Formula, Space group, Case, Method, Remark, Result, expt.
Ga₂Al₂P₃As, No. 38, +2.4% uniaxial strain along [010], PBEsol+D3, -, E(ε) − E(0) 4.354 meV atom⁻¹; applied uniaxial stress (σ > 0 for tension) 2.792 GPa, -
AuCr₂FeO₄, No. 12, -, AM05, -, net magnetization 1.13 μB/atom, -
Ba₂ZrSnO₆, No. 123, -2.4% biaxial strain in the (001) plane, DFT (PBEsol), -, volume 13.8 Å^3/atom, -
FeOF, No. 31, -, PET-OMat-S (machine-learned potential), -, volume 11.6 Å^3/atom, -
CdSnF4, R-3m, -, DFT (LDA), -, volume 14.1 Å^3/atom, -
W3Re, Pm-3n, -3% biaxial strain in the (001) plane, optB88-vdW, -, DOS within ~0.2 eV of EF 0.774 states/eV per atom, -
SnMgSiGeN4, Cm, -1% biaxial strain in the (001) plane, DFT (PBEsol), doubtful, mh* (harmonic average over directions) 0.601 mₑ, -
RuRh, No. 5, at 16 GPa, DFT (PBE), -, DOS within ~0.2 eV of EF 0.894 states/eV per atom, -
3R graphite (C), -, started as R-3m (form 2), rev-vdW-DF2, -, C44 5.12 GPa; relative energy E_rel vs. the R3̄m (form 1) polymorph -5.50 meV atom⁻¹; Poisson's ratio from the Hill-averaged bulk and shear moduli 0.206, "C (diamond, Fd-3m): Poisson's ratio = 0.07 (CVD)"
α-PbF₂, No. 62, -, DFT (PBEsol), without LO-TO splitting, highest-frequency Γ mode without LO–TO splitting 349 cm-1, "PbF2 (Fm-3m): highest zone-centre phonon = 257 cm⁻¹ (300 K, Raman scattering)"
Pb₃Sn₂TiO₉, No. 6, -, MACE-MPA-0 (machine-learned potential), -, volume 13.9 Å^3/atom, -
CaMgNH, No. 5, -, DFT (PBEsol), doubtful: it includes the strain energy of another functional's geometry, total-energy difference E − E(ordered I4̄m2) -67.26 meV atom⁻¹, -
LiFeP, No. 129, -1.5% uniaxial strain along [001], DFT (LDA), -, theoretical energy gap 0.00 eV, -
Cd2SeTe, Cm, +1% biaxial strain in the (001) plane, PET-OMAD-S (machine-learned potential), -, E(ε) − E(0) 1.436 meV atom⁻¹; average of the two in-plane principal stresses (tension taken as positive) 0.726 GPa, -
Cs₆OBr₄, No. 167, -, MACE-MPA-0 (machine-learned potential), -, volume 45.4 Å^3/atom, -
wurtzite ZnO, -, -, DFT (PBE), without LO-TO splitting, highest-frequency Γ mode without LO–TO splitting 509 cm-1, "highest zone-centre phonon = 552 cm⁻¹ (the silent B1 mode, at 10 K, by inelastic neutron scattering, on a single crystal)"
SrNi₂As₂, No. 139, "+3% biaxial strain in the (001) plane, other dimensions held", RPBE, without LO-TO splitting, highest-frequency Γ mode without LO–TO splitting 198 cm-1, -
SnPbSi2O8, Pmmm, on the lattice of SnGeSi2O8, DFT (PBEsol), -, mh* (harmonic average over directions) 1.289 mₑ, -
NaHgCl₃, No. 221, -, TPSS, doubtful: it includes the strain energy of another functional's geometry, formation energy per atom -0.93 eV/atom, -
SnSi₂Ge₃, No. 119, -, DFT (PBE), doubtful: it includes the strain energy of another functional's geometry, formation energy per atom 0.08 eV/atom, -
ordered In₀.₅Ga₀.₅N, No. 156, on the lattice of InAlN2, DFT (PBE), -, nearest-neighbor distance averaged over all atoms 1.987 Å; average Ga-site bond length (4 nearest neighbors) 1.990 Å, -
BiSbSeTe2, -, sheet, revPBE, -, mh* (harmonic average over directions) 0.324 mₑ, -
LiZnN, No. 215, -, DFT (PBE), -, ρ 4.601 g/cm³; nearest-neighbor distance averaged over all atoms 2.158 Å; lattice constant a 4.995 Å, "LiZnN (antifluorite type, F-43m): density = 4.61 g/cm³"
alpha′-NaV₂O₅, -, -, DFT (r2SCAN), doubtful: it includes the strain energy of another functional's geometry, formation energy per atom -2.57 eV/atom, -